Calculated properties

PET-MAD-S 1.6 (machine-learned potential) predicts that Pd1 Pt1 W1 (#63) (+1.2% biaxial strain parallel to (100)) has a minimum optical phonon frequency ω_min at the Γ point (imaginary modes negative) of 71.88 cm^-1.
DFT-PBEsol predicts that Mg1 Sb2 (#33) has an average volume per atom of 35.6 Å3/atom.
DFT-HSE06 predicts that Al1 Mn1 Si1 (#139) has an enthalpy of formation of 0.23 eV atom⁻¹.
DFT-r2SCAN predicts that CdHg2Zn2S5 (R3m) has a crystallographic density Dx of 5.766 g/cm^3, a mean distance to the closest neighbouring atom of 2.419 Å, a cell parameter a of 4.009 Å, a unit cell dimension c of 49.94 Å and an average distance from the S site to its 4 nearest neighbors of 2.474 Å.
r2SCAN+D3(BJ) gives I3 Sn1 (#12) (remark: without LO-TO splitting) a highest optical phonon frequency at Γ of 212 cm^-1.
r2SCAN+rVV10 gives Y10ZnIn (I4/mmm) an average DOS within approximately ±0.4 eV of the Fermi level of 1.327 states/eV per atom and a formation energy referenced to the P4/mmm phases of Y₅Zn and Y₅In of 9.863 meV atom⁻¹.
DFT-r2SCAN gives Au3 Cs3 I3 K1 Rb2 (#8) (remark: doubtful) a direction-averaged hole mass mh (harmonic mean) of 6.764 m₀.
DD-RSH-CAM gives Ag1 Al2 Cu1 S4 (#121) a computed minimum vertical band gap of 3.121 eV.
DFT-HSE06 gives B2 C1 S1 (#122) an average volume per atom of 8.7 Å3/atom.
HISS+SOC gives Cd1 H6 Ir1 Na1 (#216) (pressure: 7.5 GPa) an average volume per atom of 8.4 Å3/atom.
PET-OMAD-S+D3(BJ) (machine-learned potential) predicts that KSbTe2 (R-3m) has a single-crystal elastic constant C44 of 25.12 GPa, a Poisson's ratio νH in the Hill approximation of 0.271, a longitudinal sound speed in the polycrystalline material of 3.340 km/s, a transverse sound velocity vt of the polycrystalline aggregate of 1.871 km/s and a θD from elastic constants of 193.7 K.
DFT-PBEsol gives Pd2 Sn3 (#164) an average DOS within approximately ±0.2 eV of the Fermi level of 0.453 states/eV per atom, a modulus of rigidity (Hill average) of 15.37 GPa, a Young's modulus E in the Hill approximation of 43.53 GPa, a single-crystal elastic constant C11 of 113.8 GPa, a single-crystal elastic constant C12 of 81.85 GPa and a single-crystal elastic constant C13 of 77.98 GPa.
PET-MAD-S 1.6 (machine-learned potential) predicts that Pd7In (I4/mmm) (+1% uniaxial strain along [100]) has a minimum optical phonon frequency ω_min at the Γ point (imaginary modes negative) of 91.78 cm^-1.
DFT-r2SCAN gives Fr1 O4 Rb2 Ta1 (#121) (-1% biaxial strain parallel to (001)) a strain-induced change in total energy of 0.627 meV atom⁻¹ and a direction-averaged in-plane stress σip (positive for tension) of -0.406 GPa.
DFT-r2SCAN predicts that Pt3 Sc2 Ta1 (#71) has an average DOS within approximately ±0.2 eV of the Fermi level of 0.456 states/eV per atom.
r2SCAN+SOC predicts that Ag3 Pd1 (#221) has an enthalpy of formation of -0.07 eV atom⁻¹.
DFT-PBEsol gives Na2HfBr2I4 (C2/m) a computed band gap of 2.04 eV.
DFT-PBEsol predicts that zinc fluorozirconate (ZnZrF₆) (#148) has a minimum optical phonon frequency ω_min at the Γ point (imaginary modes negative) of 15.53 cm^-1, a mean high-frequency relative permittivity of 2.233, a static refractive index n(0) averaged over directions of 1.494 and a refractive index difference ne − no of 0.001.
r2SCAN+rVV10 predicts that Cu2NiSiS3Te (Cm) has an average volume per atom of 18.9 Å3/atom.
DFT-PBEsol predicts that Al1 In1 P2 (#160) (+2% biaxial strain parallel to (112̄0)) (remark: doubtful) has a mean high-frequency relative permittivity of 9.729 and a static refractive index n(0) averaged over directions of 3.119. Measurements on Al1 In1 P2 (alloy, F-43m) find a refractive index of 2.9251 (film, at 1735.21 nm, spectroscopic ellipsometry at 1.735 µm).
DFT-r2SCAN predicts that stannite copper manganese tin sulfide (+1.5% biaxial strain parallel to (110)) has an εzz (z normal to the (110) plane) of -1.222 %.
DFT-PBEsol gives Co3 Pd1 Rh1 (#65) a magnetic moment of 1.21 μ_B/atom.
PBEsol+DMFT predicts that Cu1 O2 S1 Si1 (#26) (pressure: 2 GPa) has a max. long-lived d moment (PM state) of 0.050 μ_B, a maximum instantaneous local moment of a d shell of 0.405 μ_B and a quasiparticle mass enhancement of 1.026.
DFT-r2SCAN gives Al4 As1 Sb3 (#121) (keeping the Ga₄AsSb₃ lattice) a computed band gap of 1.42 eV.